When AlGa (R-3m) is calculated with DFT-LDA, the volume is 16.3 Å³/atom.

When KNaTa2O6 (Amm2) (+4.5% biaxial strain in the (001) plane, other dimensions held) is calculated with MACE-MPA-0 (machine-learned potential), the energy relative to the unstrained cell is 56.47 meV/atom and the mean in-plane stress, positive in tension is 13.76 GPa.

We ran DFT-LDA on K2PdHg2Cl8 (C2/m) (+3% (100) biaxial strain) (remark: doubtful: it relaxed to a cell whose proportions differ from the given one's by over 8%) and found that its volume is 23.3 Å³/atom.

When Ba2AlP2 (Cmc21) is calculated with PET-OMat-S (machine-learned potential), the formation energy is -0.86 eV/atom.

We ran vdW-DF-cx on L12 CrPt3 (Pm-3m) and found that its bulk modulus is 266 GPa.

We ran HSE06 hybrid DFT on RuNi2Al3 (P-3m1) (+1.5% biaxial strain parallel to (11-20), zero out-of-plane strain) and found that its computed band gap is 0.00 eV.

When titanite-type CaGe2O5 (C2/c) (at 12 GPa) is calculated with r2SCAN meta-GGA, the mean electron effective mass is 0.37 m_e.

We ran r²SCAN+D3(BJ) on CFN (I4mm) (remark: doubtful) and found that its hole mass (harmonic mean over directions) is 4.008 m_e.

When hexagonal close-packed elemental tin is calculated with r2SCAN meta-GGA, the volume is 26.9 Å³/atom. In the lab, Sn (I41/amd) shows a volume of 27.05 Å³/atom (diffraction).

We ran SOGGA on Y2Co4Si3P (P4mm) (FM) and found that its volume is 13.8 Å³/atom.

When SnO2 (C2/m) is calculated with SCAN (remark: doubtful: it includes the strain energy of another functional's geometry), the formation energy is -1.87 eV/atom. Experimentally, SnO2 (rutile, P42/mnm) has a formation enthalpy of -138.8 kcal/mol, or -2.006 eV/atom.

We ran MACE-MPA-0 (machine-learned potential) on Sc6AlGaO2 (Fmmm) and found that its volume is 17.2 Å³/atom.

When PbSnO3 (C2/m) (at 6 GPa) is calculated with r2SCAN meta-GGA, the enthalpy relative to the Fd-3m structure is -91.67 meV/atom.

When Sr2CaCoS6 (P21/c) is calculated with r2SCAN meta-GGA, the formation energy is -1.39 eV/atom.

We ran TASK on Ba2GaNbO6 (P4/mmm) (remark: doubtful) and found that its mean electron effective mass is 0.47 m_e.

We ran DFT (PBEsol) on W3TaB4 (Amm2) and found that its volume is 10.5 Å³/atom.

We ran r2SCAN meta-GGA on YNi3B2 (P6/mmm) and found that its elastic constant C33 is 298.2 GPa, its elastic constant C44 is 122.7 GPa, its Poisson's ratio (Hill average) is 0.293, its longitudinal speed of sound in a polycrystal is 6.758 km/s, its transverse speed of sound in a polycrystal is 3.659 km/s and its elastic Debye temperature is 546.0 K.

When In2AlBN4 (P-6m2) is calculated with DFT-LDA (remark: doubtful: it includes the strain energy of another functional's geometry), the formation energy is 0.11 eV/atom.

When In3AlAs2Sb2 (P3m1) is calculated with MACE-MPA-0 (machine-learned potential) (remark: without LO-TO splitting), the highest zone-center phonon frequency is 301 cm-1.

When Ca2ZnGe (Fm-3m) is calculated with AM05, the shear modulus (Hill average) is 33.15 GPa, the Young's modulus (Hill average) is 78.97 GPa, the elastic constant C11 is 75.44 GPa, the elastic constant C12 is 26.18 GPa, the elastic constant C44 is 40.45 GPa and the Poisson's ratio (Hill average) is 0.191.

We ran rev-vdW-DF2 on C4H20B4F2N2O6 (P-1) (at 3 GPa) (remark: doubtful) and found that its hole mass (harmonic mean over directions) is 5.376 m_e.

We ran Stillinger-Weber (force field) on Cd3Hg3SSe5 (P3m1) and found that its lowest optical phonon at the zone centre (negative if imaginary) is 27.37 cm⁻¹.

We ran DFT (PBEsol) on Ba2AlAgO4 (P4/mmm) and found that its static dielectric constant is 15.8.

We ran HSE06 hybrid DFT on 87R-carborundum (R3m) (ε = +1.5% along [1-100], all other strain components zero) and found that its computed smallest direct gap is 4.056 eV, its energy relative to the unstrained cell is 3.725 meV/atom and its uniaxial stress, positive in tension is 7.661 GPa. In experiments on unstrained SiC (3C, F-43m), the smallest direct gap is 6.0 eV (298 K).